{"formula": "Cu2ZnSnO4", "sg": "Cmcm", "xc": "r2SCAN+rVV10", "mean atomic volume [Å^3/atom]": 12.1}
{"formula": "TiO₂", "sg": "P3̄m1", "xc": "r2SCAN+U", "mean atomic volume [Å^3/atom]": 12.2, "measured": "TiO2 (P42/mnm): volume 10.40 Å³/atom (diffraction)"}
{"formula": "IrBi₂O₇", "sg": "P1̄", "xc": "r2SCAN+rVV10", "mean atomic volume [Å^3/atom]": 13.2}
{"formula": "Cs2Zn2Sb4Te9", "sg": "C2/m", "xc": "HSEsol", "mean atomic volume [Å^3/atom]": 35.5}
{"formula": "W₂S₅", "sg": "C2/c", "xc": "r2SCAN+rVV10", "mean atomic volume [Å^3/atom]": 18.9}
{"formula": "ScAgSe₂", "sg": "P3m1", "case": "spin polarization neglected", "xc": "r2SCAN+rVV10", "mean atomic volume [Å^3/atom]": 23.5}
{"formula": "MnSi2B12", "sg": "Pnma", "xc": "DFT (r2SCAN)", "mean atomic volume [Å^3/atom]": 9.3}
{"formula": "MoZn₂SiN₄", "sg": "R3m", "xc": "DFT (r2SCAN)", "mean atomic volume [Å^3/atom]": 10.5}
{"formula": "CdAl2GeP4", "sg": "I-4", "xc": "DFT (r2SCAN)", "mean atomic volume [Å^3/atom]": 21.4}
{"formula": "CuMgNiCoSe4", "sg": "P-6m2", "xc": "r2SCAN+rVV10", "mean atomic volume [Å^3/atom]": 17.8}
{"formula": "VNiC", "sg": "Cmcm", "xc": "DFT (r2SCAN)", "mean atomic volume [Å^3/atom]": 9.1}
{"formula": "Ca5Pd3Te2", "sg": "Cmcm", "xc": "DFT (r2SCAN)", "mean atomic volume [Å^3/atom]": 27.3}
{"formula": "TaSc₂S₅", "sg": "P1̄", "xc": "r2SCAN+rVV10", "mean atomic volume [Å^3/atom]": 20.5}
{"formula": "MnFe2O4", "sg": "P4122", "xc": "r2SCAN+U", "mean atomic volume [Å^3/atom]": 11.0, "measured": "MnFe2O4 (Fd-3m): volume 10.96 Å³/atom (diffraction)"}
{"formula": "NbZr₂N₃", "sg": "R3m", "xc": "DFT (r2SCAN)", "mean atomic volume [Å^3/atom]": 11.6}
{"formula": "SrZr2N2S2", "sg": "R-3m", "xc": "DFT (r2SCAN)", "mean atomic volume [Å^3/atom]": 17.4}
{"formula": "Ba₅TeS₄", "sg": "I4/m", "xc": "r2SCAN+rVV10", "mean atomic volume [Å^3/atom]": 34.8}
{"formula": "AlMgSb", "sg": "Cm", "xc": "r2SCAN+rVV10", "mean atomic volume [Å^3/atom]": 24.7}
{"formula": "GaWSi", "sg": "P6₂22", "xc": "DFT (r2SCAN)", "mean atomic volume [Å^3/atom]": 14.3}
{"formula": "RuPdYO₅", "sg": "C2/c", "xc": "DFT (r2SCAN)", "mean atomic volume [Å^3/atom]": 13.3}
{"formula": "Y2ZnNiSe5", "sg": "P1", "xc": "r2SCAN+rVV10", "mean atomic volume [Å^3/atom]": 25.2}
{"formula": "TcLa₂C₂", "sg": "Pnma", "xc": "DFT (r2SCAN)", "mean atomic volume [Å^3/atom]": 19.3}
{"formula": "CrSi2", "sg": "I4/mmm", "xc": "DFT-PBEsol", "mean atomic volume [Å^3/atom]": 11.6, "measured": "CrSi2 (P6422): volume 12.02 Å³/atom (diffraction)"}
{"formula": "Fe3PdSb4", "sg": "P63/mmc", "xc": "DFT-PBEsol", "mean atomic volume [Å^3/atom]": 17.6}
{"formula": "LiZn3Sc2S6", "sg": "P3m1", "xc": "r2SCAN+rVV10", "mean atomic volume [Å^3/atom]": 18.6}
{"formula": "PbSr₂", "sg": "Pnma", "xc": "DFT (r2SCAN)", "mean atomic volume [Å^3/atom]": 39.1, "measured": "volume 38.47 Å³/atom (diffraction)"}
{"formula": "ScFeP", "sg": "Pnma", "xc": "DFT (r2SCAN)", "mean atomic volume [Å^3/atom]": 14.4}
{"formula": "BaNi2Cl6", "sg": "Pnma", "xc": "r2SCAN+U", "mean atomic volume [Å^3/atom]": 23.7}
{"formula": "CdMg₃S₄", "sg": "P4̄3m", "xc": "DFT (r2SCAN)", "mean atomic volume [Å^3/atom]": 23.3}
{"formula": "BiMg₃As₂P", "sg": "P3m1", "case": "spin polarization neglected", "xc": "r2SCAN+rVV10", "mean atomic volume [Å^3/atom]": 22.1}
{"formula": "ZrGa₂O₃", "sg": "P2₁/c", "xc": "DFT (r2SCAN)", "mean atomic volume [Å^3/atom]": 13.6}
{"formula": "AlScNiS₄", "sg": "Cc", "xc": "r2SCAN+rVV10", "mean atomic volume [Å^3/atom]": 17.7}